First-principles data

PBEsol run on Ta2AsP (Pmm2), 2/2 SL finished: computed VBM–CBM gap = 0.00 eV
PBEsol run on BaCu2O2 (I4_1/amd) finished: computed VBM–CBM gap = 1.26 eV
PBEsol run on Ag4InGa (C2/m), 2/2 SL finished: computed VBM–CBM gap = 0.00 eV
HSE06 run on TaOF2 (P4/mmm) finished: computed VBM–CBM gap = 0.00 eV
HSE06@PBE run on K2ZnCdF6 (P4/mmm), 1 + 1 superlattice finished: computed VBM–CBM gap = 4.97 eV
LDA run on Ta2Co (I4/mcm) finished: computed VBM–CBM gap = 0.00 eV; vs measured: band gap = 0 eV (C16, a metal, no gap)
LDA+SOC run on Pd2B (Pnnm) finished: computed VBM–CBM gap = 0.00 eV
LDA run on ScSe (P6_3/mmc) finished: computed VBM–CBM gap = 0.00 eV
PBEsol run on CrRu5 (P4/mmm) finished: computed VBM–CBM gap = 0.00 eV
SCAN run on Al6N3P2As (Pm) (remark: doubtful: the gap is so narrow that the bands may be crossed or inverted) finished: computed VBM–CBM gap = 0.06 eV
optB88-vdW run on IrGe (P6_3/mmc) finished: computed VBM–CBM gap = 0.00 eV; vs measured: IrGe (phase not stated): band gap = 0 eV (a metal, no gap)
HSE06 run on BaSrTi2O6 (Pmm2), 2/2 SL (remark: doubtful: differences from other cells or methods may come from unequal k-meshes, smearings or other settings) finished: computed VBM–CBM gap = 3.43 eV; vs measured: Ba0.5Sr0.5TiO3 (alloy, Pm-3m): optical gap = 3.96 eV (film)
HSE06 run on Ga2SbAs (P3m1), 1/1 SL finished: computed VBM–CBM gap = 0.00 eV; vs measured: GaAs0.5Sb0.5 (alloy, F-43m): band gap = 0.81 eV
optB88-vdW run on IrRuO4 (P2_1), 2/2 SL finished: computed VBM–CBM gap = 0.00 eV
PBEsol run on CaPd2SnSi (I4mm) finished: computed VBM–CBM gap = 0.00 eV
r2SCAN run on ScHf2P (Cmcm) finished: computed VBM–CBM gap = 0.00 eV
v2-sregTM run on Ta4AuGa (I422) finished: computed VBM–CBM gap = 0.00 eV
TM run on RuBC (P2_1/m), 2/2 SL finished: computed VBM–CBM gap = 0.00 eV
r2SCAN run on Nb2SiC (P6_3/mmc) finished: computed VBM–CBM gap = 0.00 eV
WC run on VNiSi (P6_3/mmc) finished: computed VBM–CBM gap = 0.00 eV
r2SCAN run on TiWMn (I4mm) finished: computed VBM–CBM gap = 0.00 eV
DD-r²SCANH run on scheelite-type BaWO4 finished: computed VBM–CBM gap = 7.77 eV
DD-r²SCANH run on Sr3MgSe2S2 (P4mm), 2/2 SL finished: computed VBM–CBM gap = 3.59 eV
LDA run on Cs2BiSbTe4 (Pm), 1/1 SL finished: computed VBM–CBM gap = 0.65 eV
r²SCANh run on Mg3ZnS2Te2 (Pmm2) finished: computed VBM–CBM gap = 2.41 eV
HSE06 run on Hf4V (C2/m) finished: computed VBM–CBM gap = 0.00 eV
HSE06@PBE run on Zn2SeS (P3m1), 2/2 SL finished: computed VBM–CBM gap = 2.49 eV
r²SCANh run on chalcopyrite MgSiAs2 (I-42d) finished: computed VBM–CBM gap = 1.97 eV; vs measured: band gap = 1.83 eV
HSE06 run on wurtzite GaAs (P6_3mc) finished: computed VBM–CBM gap = 1.34 eV; vs measured: GaAs (F-43m): band gap = 1.42 eV (298 K, direct)
r2SCAN run on U2SbAsSe2 (P-4m2), 1/1 SL finished: computed VBM–CBM gap = 0.00 eV
LDA run on Mg2Pd3Au3 (P2_1/m), 2/2 SL finished: computed VBM–CBM gap = 0.00 eV
HSE06 run on MgIr2Sn2 (Pmmn) finished: computed VBM–CBM gap = 0.00 eV